According to r²SCAN, SmCl₂F (C2/c) has a volume per atom of 22 Å³/atom.

At the HSE06 level, PbMnF₆ (R-3m) shows a theoretical direct gap Eg^dir of 4.54 eV.

According to HSE06, KCuO (Cmcm) has a volume per atom of 22 Å³/atom. Measurements on KCuO (I-4m2) find a volume of 19.82 Å³/atom (diffraction).

At the r2SCAN+rVV10 level, Cs₂CuNbSe₄ (Fddd) shows a crystallographic density Dx of 4.65 g/cm^3 and a cohesion energy of 4.07 eV atom⁻¹.